## rhombohedral NaTaN2 in R-3m
HSE06 results
calculated smallest direct band-gap energy Eg,dir: 2.92 eV

## Cs2Sn2O3 in Pmmn
r²SCAN+rVV10 results
calculated smallest direct band-gap energy Eg,dir: 1.47 eV

## MoO2Cl2 in Cc
HSE06 results
calculated smallest direct band-gap energy Eg,dir: 3.24 eV

## SrSn2S3 in P-3m1
HSE06 results
calculated smallest direct band-gap energy Eg,dir: 0.99 eV

## trigonal HoScCF2 in P3m1
HSE06 results
remark: 4f levels left out
calculated smallest direct band-gap energy Eg,dir: 2.31 eV

## calcite-type AlBO3
HSE06 results
calculated smallest direct band-gap energy Eg,dir: 8.06 eV

## LiAlO2 in P-3m1
HSE06 results
calculated smallest direct band-gap energy Eg,dir: 8.15 eV

## tetragonal LiAl2PN4 in I-42m
HSE06 results
calculated smallest direct band-gap energy Eg,dir: 5.12 eV

## Li2B3N3Te in P321
HSE06 results
calculated smallest direct band-gap energy Eg,dir: 3.38 eV

## BaCdZnF6 in Cmcm
r2SCAN results
calculated smallest direct band-gap energy Eg,dir: 4.75 eV

## tetragonal BaHF in P42/mmc
HSE06 results
calculated smallest direct band-gap energy Eg,dir: 4.09 eV

## monoclinic GdIBrCl in C2/m
r²SCAN+rVV10 results
calculated smallest direct band-gap energy Eg,dir: 2.28 eV

## rhombohedral LaN in R3m
HSE06 results
calculated smallest direct band-gap energy Eg,dir: 1.67 eV
calculated density: 6.84 g/cm^3
experiment: LaN (Fm-3m): density = 6.73 g/cm³

## trigonal CsCo3O6 in P-31m
r²SCAN+U results
calculated smallest direct band-gap energy Eg,dir: 1.76 eV

## rhombohedral LiSbTeO6 in R3
HSE06 results
calculated smallest direct band-gap energy Eg,dir: 3.33 eV

## monoclinic KBaNiF7 in P21
r²SCAN+U results
calculated smallest direct band-gap energy Eg,dir: 2.11 eV

## RbNaS in P4/nmm
HSE06 results
calculated smallest direct band-gap energy Eg,dir: 3.54 eV

## cubic Ba2MgMoO6 in Fm-3m
HSE06 results
calculated smallest direct band-gap energy Eg,dir: 3.52 eV
experiment: band gap = 2.7 eV (powder, diffuse reflectance)

## PbHg(BO3)2 in R-3
HSE06 results
calculated smallest direct band-gap energy Eg,dir: 2.46 eV

## monoclinic Li2MgGeO4 in P21/c
r2SCAN results
calculated smallest direct band-gap energy Eg,dir: 4.71 eV
experiment: Li2MgGeO4 (orthorhombic Pmn2_1, Pmn21): band gap = 5.47 eV (powder, 300 K, diffuse reflectance spectroscopy)

## rhombohedral InAlS3 in R3m
HSE06 results
calculated smallest direct band-gap energy Eg,dir: 2.76 eV
calculated density: 3.40 g/cm^3

## cubic Zn4Te3Se in P-43m
HSE06 results
calculated smallest direct band-gap energy Eg,dir: 2.08 eV

## orthorhombic GaI in Cmcm
HSE06+D3 results
calculated smallest direct band-gap energy Eg,dir: 1.74 eV
calculated density: 5.55 g/cm^3
energy above the convex hull of competing phases: 45 meV/atom

## monoclinic TaReO6 in P21
HSE06 results
calculated smallest direct band-gap energy Eg,dir: 2.32 eV

## monoclinic Pb3GeO5 in P21
r2SCAN results
calculated smallest direct band-gap energy Eg,dir: 2.83 eV

## tetragonal CaZnF4 in I41/a
HSE06 results
calculated smallest direct band-gap energy Eg,dir: 7.75 eV

## orthorhombic TmAgSe2 in P212121
HSE06 results
remark: 4f levels left out
calculated smallest direct band-gap energy Eg,dir: 2.02 eV

## orthorhombic MgH2F4 in Pnnm
r²SCAN+rVV10 results
calculated smallest direct band-gap energy Eg,dir: 8.40 eV

## LiGaSnO4 in P4122
HSE06 results
calculated smallest direct band-gap energy Eg,dir: 4.19 eV

## monoclinic Cd4SiS6 in Cc
HSE06 results
calculated smallest direct band-gap energy Eg,dir: 2.58 eV
experiment: band gap = 2.75 eV (monoclinic)

## trigonal Tl3SbO3 in P-3
HSE06 results
calculated smallest direct band-gap energy Eg,dir: 1.75 eV

## K2H2TeO5 in P-1
PBEsol results
calculated smallest direct band-gap energy Eg,dir: 2.95 eV